Compound  Symmetry  Case  expt.  Theory  Remark  Result
tantalum niobium carbide (Ta2NbC3)  #174  -  -  r2SCAN  -  formation energy from the elements -0.20 eV per atom
Ga2S2Te  I41md  +2.4% biaxial strain in the (001) plane, other dimensions held  -  LDA  -  reciprocal of the direction-averaged inverse hole effective mass 1.803 m_e
MgZn3Se2Te2  P3m1  -  -  PBEsol  -  cell volume per atom 26.1 Å³ per atom
Sr2TiNbO6  P4/mmm  +1.6% biaxial strain in the (100) plane, other dimensions held  -  PBE  -  average nearest-neighbor distance ⟨dNN⟩ 2.165 Å; minimum first-shell distance around Ti 2.003 Å; maximum first-shell bond length around titanium 2.035 Å
intermetallic CuCo4Ni3  #115  -  -  PBEsol  -  formation energy from the elements 0.04 eV per atom
GeMgO3  #160  -  GeMgO3 (phase not stated): formation enthalpy = -1208.3 kJ/mol (298 K)  rev-vdW-DF2  -  formation energy from the elements -1.84 eV per atom
beta-N4Si3  -  (0001) in-plane biaxial strain of +1%  unstrained N4Si3 (amorphous): band gap = 5.0 eV (approximate value)  r2SCAN  -  calculated energy band gap 5.04 eV
zinc-blende AsIn  -  (111) in-plane biaxial strain of +2.4%  unstrained AsIn (F-43m): volume = 27.79 Å³/atom (diffraction)  PBE  -  cell volume per atom 30.4 Å³ per atom
cadmium zinc mercury telluride (Cd4ZnHgTe6)  #6  uniaxial [010] strain of +2.25%  -  r2SCAN+D3(BJ)  -  reciprocal of the direction-averaged inverse hole effective mass 0.191 m_e
indium bromide (InBr)  #221  -  InBr (Cmcm): band gap = 2.13 eV (single crystal, 2 K, wavelength-modulated absorption)  PBEsol  -  calculated energy band gap 0.63 eV
Ga2SSe  -  2D sheet  -  PBE0@PBE  doubtful  E_vac − E_VBM 7.02 eV
GeNi4Si3  #4  4 GPa  -  r2SCAN  -  cell volume per atom 12.0 Å³ per atom
F2MoO4Sn  #47  -  -  RPBE  -  N(E) within ~0.2 eV of EF 0.230 states/eV per atom
gallium indium arsenide (Ga5InAs6)  #25  -  -  PET-OMAD-S (machine-learned potential)  -  cell volume per atom 23.6 Å³ per atom
tungsten molybdenum sulfide (WMoS4)  -  2D sheet, uniaxial strain of +3% in the sheet plane, transverse to the shortest primitive vector  -  PBE  -  E_vac − E_CBM 4.17 eV
lithium manganese indium antimonide (LiMn6In3Sb3)  #187  -  -  SevenNet-0 (machine-learned potential)  -  formation energy from the elements 0.02 eV per atom
Cl3PSc2  #123  uniaxial [110] strain of -1.5%  -  PBEsol  -  mean transverse strain ε_trans 0.343 %
AsFMo  #160  uniaxial [1-100] strain of +0.75%  -  r2SCAN  doubtful  electron effective mass m* 0.89 m_e
sodium thallium telluride (NaTlTe2)  #119  -  -  PBE+SOC  -  calculated energy band gap 0.00 eV
intermetallic Fe2CoPd3Ni2  #47  -  -  MACE-MPA-0 (machine-learned potential)  -  cell volume per atom 13.1 Å³ per atom
indium gallium aluminum oxide (In2GaAlO6)  #146  +3% equibiaxial strain in (0001), other strain components zero  -  RPBE  -  reciprocal of the direction-averaged inverse hole effective mass 2.793 m_e; elastic strain energy 24.73 meV atom⁻¹; mean in-plane stress σ∥ (positive = tensile) 11.10 GPa
CuInF4  Cmmm  +5.4% shear strain between [010] and [100]  -  r2SCAN  -  magnetic moment per atom 0.02 μB/atom
cadmium aluminum oxide (CdAl4O7)  #15  uniaxial [100] strain of +2.4%  -  PBE0@PBE  -  calculated direct gap Eg,dir 5.606 eV
tetragonal O2Zr  -  -  static permittivity = 26 (tetragonal, ceramic, 298 K, at 100 kHz)  PBEsol  doubtful: two programs disagree under PBEsol  εs 51.7